compound; space group; case; method; remark; result; experimental value
ordered Mg0.875Zn0.125O; No. 10; +3% biaxial strain in the (010) plane; DFT-PBE; -; static k value 15.3; -
Al2PCl; No. 166; -; PET-OMAD-S (machine-learned potential); -; ΔHf -0.35 eV atom⁻¹; -
PbAl2TiO6; No. 164; -; PBE+D3(BJ); -; "ρ 5.934 g/cc; mean nearest-neighbour distance 1.916 Å; cell parameter a 3.320 Å; c-axis lattice parameter 11.87 Å; mean distance between the titanium site and the 6 closest atoms 2.067 Å"; -
Sc2CuSiN4; No. 187; -; DFT-PBEsol; -; electronic density of states near the Fermi level (within about 0.2 eV) 0.473 states/eV per atom; -
Sn2Si5Ge7; No. 44; Imm2 order with 48% unlike pairs; r2SCAN+rVV10; -; relative energy vs. the Imm2 ordering with 29% heteroatomic pairs -6.131 meV per atom; -
WRu2; No. 227; -; rSCAN; -; electronic density of states near the Fermi level (within about 0.2 eV) 1.271 states/eV per atom; -
HgSiBi2; No. 156; at 1.5 GPa; DFT-PBEsol; -; "electronic density of states near the Fermi level (within about 0.2 eV) 0.512 states/eV per atom; average vF 4.795 10⁵ m/s"; -
WMoO6; P4mm; at 4.5 GPa; DFT-PBE; without LO-TO splitting; highest-frequency Γ mode without LO–TO splitting 1016 cm-1; -
Rb3AgO2; R-3c; -; PBEsol+U; -; theoretical band-gap energy 1.64 eV; -
AuCu3-type lanthanum tristannide; -; -; DFT-r2SCAN; -; "average vF 6.625 10⁵ m/s; GH 29.80 GPa; E_Hill 76.74 GPa; second-order elastic constant C11 88.62 GPa; second-order elastic constant C12 45.91 GPa; second-order elastic constant C44 37.26 GPa"; Young's modulus 64 GPa (nanoindentation), C11 70.5 GPa (295 K, inelastic neutron scattering), C12 42 GPa (295 K, inelastic neutron scattering), C44 33.5 GPa (295 K, inelastic neutron scattering)
ordered GaP0.25As0.75; No. 7; -; PBE0; -; theoretical band-gap energy 2.43 eV; GaP0.25As0.75 (alloy, F-43m): band gap 1.72 eV (film, photoluminescence)
PdCo7Si4; No. 25; -; DFT-PBEsol; -; "electronic density of states near the Fermi level (within about 0.4 eV) 0.966 states/eV per atom; spin polarisation in the vicinity of the Fermi level -10.85 %; highest spin moment of any atom 0.437 μ_B"; -
Al3PAs2; No. 186; -; GFN1-xTB (tight binding); -; min. optical phonon freq. at Γ (imag. as negative) 37.29 cm-1; -
Ni5Cu3Al4; No. 156; at 20 GPa; DFT-PBEsol; -; volume 10.5 A^3/atom; -
ordered In0.5Al0.5P0.5As0.5; No. 156; -; GW (G0W0@PBE); -; theoretical direct band gap 1.560 eV; -
potassium tetrachloropalladate; No. 123; +2.4% biaxial strain in the (100) plane; DFT-PBEsol; -; volume 29.6 A^3/atom; unstrained K2PdCl4 (P4/mmm): volume 28.77 Å³/atom (diffraction)